Task: estimate the PBEsol result for Sc2Mn2FeCo3C2 (space group Fmmm).
Answer: N(E) within ~0.4 eV of E_F 0.822 states/eV per atom, spin polarisation near the Fermi level -39.13 %, maximum local spin moment 1.413 Bohr magnetons, m_L (most magnetic element) 0.033 Bohr magnetons, energy of mixing ΔE_mix (reference states: ScMnCo2C and ScMnFe2C, both in space group P4/mmm) -3.110 meV per atom and Voigt–Reuss–Hill shear modulus 103.4 GPa

Task: estimate the HSE06 result for a (1 0 0)-oriented surface of Cs4RuO4 (cesium ruthenium oxide) (space group I4/m) (4.3 Å thick) (remark: not the ground state).
Answer: maximum local spin moment 1.140 Bohr magnetons

Task: estimate the mBEEF result for Mn substituting for Ti in TiV3In2C2 (space group P3m1) (1 in 4) (remark: doubtful).
Answer: N(E) within ~0.4 eV of E_F 0.572 states/eV per atom, spin polarisation near the Fermi level -0.46 %, net spin magnetisation per cell 3.735 Bohr magnetons and maximum local spin moment 3.000 Bohr magnetons

Q: What does GAM give for YAlI (yttrium aluminum iodide) (space group C2/m)?
A: The calculated VBM–CBM gap is 0.0 eV.

Task: estimate the PBEsol result for the (100) surface of Ni2CuIn (space group I4/mmm) (5.8 Å film).
Answer: E_surf 1.7 J/m2

Task: estimate the r2SCAN result for MoIr2Rh4Ga (space group P4/mmm).
Answer: N(E) within ~0.4 eV of E_F 0.640 states/eV per atom, Voigt–Reuss–Hill shear modulus 144.7 GPa, Hill Young's modulus E_H 371.4 GPa, second-order elastic constant C11 517.4 GPa, second-order elastic constant C12 127.8 GPa and second-order elastic constant C13 207.2 GPa

Q: What does LDA give for a (10-10)-oriented surface of Cs2SnCl6 (cesium tin chloride) (space group P-3m1) (18.7 Å thick)?
A: The calculated direct gap E_g,dir is 2.677 eV.
Measurements on bulk Cs2SnCl6 (cubic vacancy-ordered double perovskite, Fm-3m) find an optical gap of 3.97 eV (powder, UV-visible reflectance/absorption).

Task: estimate the r2SCAN result for a Zr-on-Ta substitution in intermetallic TaCo2Ga (space group Fm-3m) (1 out of 8).
Answer: N(E) within ~0.4 eV of E_F 0.262 states/eV per atom, spin polarisation near the Fermi level 82.02 %, net spin magnetisation per cell 15 Bohr magnetons and maximum local spin moment 1.117 Bohr magnetons

Q: What does PBEsol give for an Ag-on-Pt substitution (site 4 of 4) in intermetallic HfMn2Pt9 (space group P4/mmm) (5.56% Ag-doped)?
A: The N(E) within ~0.4 eV of E_F is 0.649 states/eV per atom, the spin polarisation near the Fermi level is 34.22 %, the net spin magnetisation per cell is 16.93 Bohr magnetons and the maximum local spin moment is 3.838 Bohr magnetons.

Q: What does TM give for a (1 1 0)-oriented surface of KAs2 (potassium arsenide) (space group C2/m) (13.7 Å thick)?
A: The E_vac − E_CBM is 3.2 eV.

Q: What does LDA give for Mo4N3 (molybdenum nitride) (space group Imm2)?
A: The N(E) within ~0.4 eV of E_F is 0.451 states/eV per atom.

Q: What does r2SCAN give for a (1 1 0)-oriented surface of IrCuO4 (iridium copper oxide) (space group I41md) (8.8 Å thick)?
A: The ⟨d_NN⟩ is 1.834 angstrom, the geometric slab thickness excluding atomic radii is 9.594 angstrom and the shortest interatomic distance is 1.716 angstrom.

Task: estimate the WC result for a Co-on-Pt substitution (14-fold site) in intermetallic CaSc2Pt3 (space group P4/mmm) (1 out of 12) (remark: doubtful: it includes the strain energy of another functional's geometry).
Answer: substitution energy E_sub 2.0 eV

Task: estimate the LDA result for Sc2S2Te (space group Immm).
Answer: electron band mass 0.75 m_0

Q: What does PBEsol give for a Cl-on-Se substitution (site 3 of 5) in Pb2Sn4SSe5 (space group P1) (1 out of 10)?
A: The lattice parameter along the a axis is 4.228 angstrom, the unit cell dimension b is 7.354 angstrom, the unit-cell parameter c is 11.16 angstrom, the ⟨d⟩ from the doped site to its 6 NNs is 3.079 angstrom and the volumetric strain based on volume per atom is 0.995 %.

Q: What does PBEsol give for a (010) surface slab of Y2IrGe (yttrium iridium germanide) (about 8 Å thick, orientation given in the ordered crystal's axes, with cobalt in place of the outermost iridium)?
A: The ⟨d_NN⟩ is 2.602 angstrom, the out-of-plane distance between the outermost atoms is 6.312 angstrom and the distance from a substituted site to the nearest host atom in the film is 2.311 angstrom.